Simulation summary

When Cs3NbSe4 (Pnma) is calculated with HSE06, the volume is 41.2 Å³ per atom. In the lab, Cs3NbSe4 (Pnma) shows a volume of 39.27 Å³/atom (293 K, diffraction).
We ran r2SCAN on Ti3La4O12 (R-3, no. 148) and found that its volume is 12.3 Å³ per atom. Experimentally, Ti3La4O12 (R-3) has a volume of 12.33 Å³/atom (diffraction).
When AlBeScC2 (P3m1, no. 156) is calculated with r2SCAN, the volume is 10.3 Å³ per atom.
When Tb2BaO4 (Pnma, no. 62) is calculated with r2SCAN, the volume is 15.8 Å³ per atom.
When Pt8Zr3Sc4 (Pm-3m, no. 221) is calculated with r2SCAN, the volume is 18.9 Å³ per atom.
When CsTi6Ru8Os8Al8As2 (P4/mmm) is calculated with r2SCAN, the volume is 15.7 Å³ per atom.
When dibarium germanate (Ba2GeO4) (C2/m, no. 12) is calculated with r2SCAN, the volume is 17.2 Å³ per atom.
When potassium octafluorotantalate(V) (K3TaF8) (P63mc, no. 186) is calculated with r²SCAN+rVV10, the volume is 14.8 Å³ per atom. Experimentally, it has a volume of 15.53 Å³/atom (298 K, diffraction).
When Nb3Sc2Si4 (P41212, no. 92) is calculated with r2SCAN, the volume is 16.8 Å³ per atom.
When ScLaGeTe (P42/mmc, no. 131) is calculated with r2SCAN, the volume is 28.6 Å³ per atom.
When NbP (I41md) is calculated with r2SCAN, the volume is 16.0 Å³ per atom.
When ScHf2Ge4VSe12 (C2) is calculated with r²SCAN+rVV10, the volume is 24.6 Å³ per atom.
We ran r2SCAN on SnNb2B2 (Immm, no. 71) and found that its volume is 14.2 Å³ per atom.
We ran HSE06 on TiMg6O8 (C2, no. 5) and found that its volume is 9.9 Å³ per atom.
We ran r2SCAN on LaVO4 (P21/c) and found that its volume is 13.9 Å³ per atom. Experiment gives LaVO4 (P21/c) a volume of 13.90 Å³/atom (293 K, diffraction).
We ran r2SCAN on Rh6Co5Si (P4/mmm, no. 123) (NSP calculation) and found that its volume is 12.1 Å³ per atom.
When Al3In3SiS8 (P222, no. 16) is calculated with PBEsol, the volume is 23.0 Å³ per atom.
When Bi2Sn12CdIr11Ni2 (P-3m1, no. 164) is calculated with r2SCAN, the volume is 20.0 Å³ per atom.
We ran HSE06+D3 on Bi4CuNiMg2Sm2 (Pmm2, no. 25) and found that its volume is 24.2 Å³ per atom.
We ran r²SCAN+U on Mo7Mg3O24 (P21, no. 4) and found that its volume is 17.2 Å³ per atom.
When Ga23Ge2As12P11 (P3m1, no. 156) (NSP calculation) is calculated with HSE06, the volume is 21.8 Å³ per atom.
We ran HSE06 on SnMg2SiP4 (I-4, no. 82) and found that its volume is 22.8 Å³ per atom.
When CuAlSi2P4 (I-4) is calculated with r2SCAN, the volume is 18.4 Å³ per atom.
We ran r²SCAN+rVV10 on MoSn31Se32 (Cm, no. 8) and found that its volume is 26.9 Å³ per atom.